With rev-vdW-DF2, we obtain for a two-dimensional crystal of stannous sulfate (Pnma, #62) (1L) an ionisation energy of 8.4 eV. With DFT (PBE), we obtain for ordered Hf0.5Ti0.5O2(100) surface (Pmn2_1, #31) (slab thickness = 3.9 Å) a theoretical minimum direct band gap of 4.191 eV. With DFT (PBEsol), we obtain for PdNiSi (Amm2, #38) an incompressibility of 188 GPa. Calculations on a neutral B-on-Al antisite in AlBN2 (Cm) (32-atom cell) with rev-vdW-DF2 yield a theoretical largest energy gap near the Fermi level of 2.819 eV and a theoretical HOMO-LUMO energy gap ΔEHL of 2.819 eV. Calculations on neutral Ta on the Y site in yttrium tantalate (P2_1, #4) (24-atom cell, chemical potentials of the pure elements) with RPBE (remark: doubtful: it includes the strain energy of another functional's geometry) yield a ΔEf of 4.5 eV. With PET-OMAD-S (machine-learned potential), we obtain for SrAg5 (P6/mmm) a V/N of 21 Å³ per atom. As measured, it has a volume of 21.47 Å³/atom (diffraction). Calculations on Fe3Ni2(001) surface (Immm, #71) (slab thickness = 20.0 Å) with DFT (PBE) yield a theoretical bandgap of 0.0 eV. With DFT (r2SCAN), we obtain for a sheet of MoTe2 (P21/m) (1 layer) a work function of 4.5 eV. Experimentally, MoTe2 (1T' (monoclinic), P21/m) has a work function of 4.5 eV (film, UPS). With DFT (PBEsol), we obtain for tin(001) surface (Cmce, #64) (slab thickness = 6.5 Å) a work function of 4.2 eV. Experiment gives Sn (phase not stated) a work function of 4.42 eV (polycrystal, less well substantiated, contact potential difference). Calculations on a neutral O-site vacancy (site 4 of 4) in magnesium orthogermanate (Imma, #74) (28 atoms per supercell) with DFT (PBEsol) yield a maximum host-atom displacement Δr_max of 0.166 Å. Calculations on α-magnesium(10-10) surface (slab thickness = 16.5 Å) with PBE+D3(BJ) yield a work function of 3.7 eV. Experiment gives Mg (hcp, P63/mmc) a work function of 3.66 eV. Calculations on TiMnSi2(100) surface (Pmn2_1, #31) (slab thickness = 5.6 Å) with DFT (PBEsol) yield an average nearest-neighbor distance of 2.377 Å, a height difference between the highest and lowest nuclei in the film of 4.039 Å and a shortest interatomic contact of 2.295 Å. Calculations on a Pt-for-Ru substitution in NbRuAl2 (I-4m2, #119) (1 in every 8 substituted) with DFT (r2SCAN) yield a density of states N(E) averaged over approximately EF ± 0.4 eV of 0.494 states/eV per atom. Calculations on PbCdSSe(11-20) surface (R3m, #160) (slab thickness = 8.1 Å) with HSE06@PBE yield a theoretical minimum direct band gap of 2.476 eV. With DFT (PBE), we obtain for the (110) surface of NbTaC2 (P4/mmm) (9.0 Å film) an average nearest-neighbor distance of 2.142 Å, a height difference between the highest and lowest nuclei in the film of 6.814 Å and a shortest interatomic contact of 2.052 Å. With DFT (PBE), we obtain for ordered Zr0.5Ti0.5O2 (P2/c, #13) an average ε∞ of 5.435 and a mean long-wavelength refractive index of 2.331. Measurements on Zr0.5Ti0.5O2 (Pbcn) find a refractive index of 2.2 (film, at 500 nm). With rSCAN, we obtain for Bi4SSe3Te2 (C2/m, #12) (remark: doubtful: it includes the strain energy of another functional's geometry) a formation enthalpy of -0.4 eV atom⁻¹. With DFT (r2SCAN), we obtain for the (0001) surface of beta-Ge3N4 (P63/m) (7.7 Å film) an ionisation energy of 6.2 eV. With DFT (r2SCAN), we obtain for AlIn3Ga2P2Sb4 (C2, #5) (remark: doubtful: the gap is so narrow that the bands may be inverted) a hole effective mass (harmonic mean over directions) of 0.083 m_0. Calculations on a Pd-for-Li substitution (site 1 of 2) in Li2NbOsO6 (R3, #146) (1 in every 8 substituted) with PET-OMAD-S (machine-learned potential) yield a substitutional energy of 4.6 eV. With DFT (PBE), we obtain for Ge substituting for P (next to 3 Al and 1 In) in CuPt-ordered InAlP2 (R3m) (1 in 14) a theoretical largest energy gap near the Fermi level of 1.389 eV and a theoretical HOMO-LUMO energy gap ΔEHL of 0.000 eV. In experiments on Al0.5In0.5P (alloy, F-43m), the smallest direct gap is 2.61 eV (film, 6e+17 carriers per cm³, p-type cladding layer in laser structure, photoreflectance). With r2SCAN+rVV10, we obtain for a sheet of MoTe4Br (P-1) (1 layer) an ionisation energy of 5.3 eV. Calculations on the (001) surface of PdAs2 (C2/c) (13.3 Å film) with DFT (PBE) (remark: doubtful: it includes the strain energy of another functional's geometry) yield a surface energy σ of 1.1 J/m^2. With DFT (PBEsol), we obtain for a two-dimensional crystal of AlIn7Ga4Te2Se10 a theoretical bandgap of 1.4 eV.